Calculated properties

Task: estimate the DFT (PBE) result for rhombohedral TiRuO₃ (titanium ruthenium oxide) [R3c] (+2% uniaxial strain along [0001], other dimensions held).
Answer: computed band gap Eg 0.4 eV

Task: estimate the PBE0@PBE result for a sheet of MgCl2.
Answer: computed band gap Eg 8.2 eV

Task: estimate the HSE06@PBE result for trigonal CaSnPbCl₆ (calcium tin lead chloride) [P312] (+2.4% biaxial strain in the (0001) plane).
Answer: computed band gap Eg 3.6 eV

Q: What does HSE06@PBE give for theta-Al₂O₃ [C2/m] (+4.5% shear strain between [010] and [100])?
A: The computed band gap Eg is 6.6 eV.
When unstrained Al2O3 (θ, C2/m) is measured, the band gap is 7.4 eV.

Task: estimate the HSE06 hybrid DFT result for BaFe2TiO6 [R3].
Answer: computed band gap Eg 3.1 eV

Q: What does rev-vdW-DF2 give for PbZnS2 [R3m]?
A: The computed band gap Eg is 0.6 eV.

Q: What does DFT-LDA give for CaNi2Si2 [I4/mmm] (at 6 GPa)?
A: The computed band gap Eg is 0.0 eV.

Q: What does HSE06 hybrid DFT give for beta-WSi₂ (+2% biaxial strain in the (11-20) plane, other dimensions held)?
A: The computed band gap Eg is 0.5 eV.
Experimentally, WSi2 (hexagonal, P6222) has a band gap of 0.4 eV (film, thermal gap from intrinsic region above 800 K, metastable phase, sheet resistivity vs temperature).

Q: What does revPBE+D3(BJ) give for SiSn [R3m]?
A: The computed band gap Eg is 0.0 eV.

Q: What does DFT (PBEsol) give for tetragonal MgBa₂Cl₄I₂ [I4/mmm] (at 1 GPa)?
A: The computed band gap Eg is 3.4 eV.

Q: What does HSE06@PBE give for tetragonal SnCdO₂ (tin cadmium oxide) [P4mm]?
A: The computed band gap Eg is 1.1 eV.

Task: estimate the r2SCAN meta-GGA result for orthorhombic TiFeBiPbO₆ [Imm2] (-0.5% biaxial strain in the (100) plane).
Answer: computed band gap Eg 1.4 eV

Q: What does DFT (PBE) give for orthorhombic RhGe (rhodium germanide) [Pnma]?
A: The computed band gap Eg is 0.0 eV.
In experiments on RhGe (Pnma), the band gap is 0 eV (a metal, no gap).

Task: estimate the HSE06@PBE result for orthorhombic ordered GaP₀.₇₅As₀.₂₅ [Amm2].
Answer: computed band gap Eg 1.9 eV
In experiments on GaP0.75As0.25 (alloy, F-43m), the band gap is 2.12 eV (300 K, indirect, single-crystal epitaxial film, optical measurement).

Task: estimate the WC result for hexagonal Li-Hg-Sn compound LiHgSn [P6₃/mmc].
Answer: computed band gap Eg 0.0 eV

Task: estimate the GW (G0W0@LDA) result for wurtzite GaP [P6₃mc].
Answer: computed band gap Eg 2.1 eV
Measurements on GaP (wurtzite, P63mc) find a band gap of 2.13 eV (nanostructure, 4 K).

Task: estimate the r2SCAN+D3(BJ)+SOC result for trigonal W₂AlN₃ (tungsten aluminum nitride) [P3m1].
Answer: computed band gap Eg 0.0 eV

Task: estimate the HSE06 hybrid DFT result for tetragonal NaAs (sodium arsenide) [P4/mmm].
Answer: computed band gap Eg 0.0 eV

Task: estimate the HSE06 hybrid DFT result for perovskite CrLuO₃ (remark: not the ground state).
Answer: computed band gap Eg 4.2 eV

Q: What does HSE06@PBE give for orthorhombic ordered In₀.₇₅Al₀.₁₂₅Ga₀.₁₂₅S [Amm2]?
A: The computed band gap Eg is 1.3 eV.

Q: What does GW (G0W0@PBE) give for tetragonal ordered Ge₀.₅Si₀.₅O₂ [I4₁md]?
A: The computed band gap Eg is 5.1 eV.

Task: estimate the rSCAN result for CGeSi4 [P3m1].
Answer: computed band gap Eg 0.0 eV

Task: estimate the LDA (VWN) result for cubic NiGe (nickel germanide) [F4̄3m].
Answer: computed band gap Eg 0.0 eV

Q: What does DFT-LDA give for monoclinic ordered GeS₀.₂₅Se₀.₆₂₅Te₀.₁₂₅ [Pm] (+2% uniaxial strain along [100], other dimensions held)?
A: The computed band gap Eg is 0.7 eV.

Task: estimate the DFT-LDA result for hexagonal Sc-Ti-Mo compound ScTi₆Mo [P6̄m2].
Answer: computed band gap Eg 0.0 eV

Q: What does HSEsol give for tetragonal CaSnO₂ (calcium tin oxide) [P4mm]?
A: The computed band gap Eg is 2.3 eV.

Task: estimate the DFT (PBEsol) result for σ-Ni2P2O7 [P21/c] (-1% biaxial strain in the (001) plane) (remark: not the ground state).
Answer: computed band gap Eg 0.9 eV

Task: estimate the r2SCAN meta-GGA result for cubic TlF (thallium fluoride) [Fm3̄m].
Answer: computed band gap Eg 2.2 eV

Q: What does GLLB-SC give for trigonal ordered W₀.₅Mo₀.₅S₁.₅Se₀.₅ [P3m1] (-0.5% biaxial strain in the (0001) plane)?
A: The computed band gap Eg is 1.1 eV.

Task: estimate the DFT (PBE) result for rhombohedral Sc₅Al₂N₇ (scandium aluminum nitride) [R3̄m] (+1.5% biaxial strain in the (0001) plane, other dimensions held).
Answer: computed band gap Eg 0.1 eV

Q: What does HSE06@PBE give for In3GaP2As2 [Cm] (+3% biaxial strain in the (001) plane) (remark: doubtful: the gap is so narrow that the bands may be crossed or inverted)?
A: The computed band gap Eg is 0.1 eV.

Task: estimate the r2SCAN+SOC result for trigonal AuGaSe₂ (gold gallium selenide) [P3̄m1].
Answer: computed band gap Eg 0.0 eV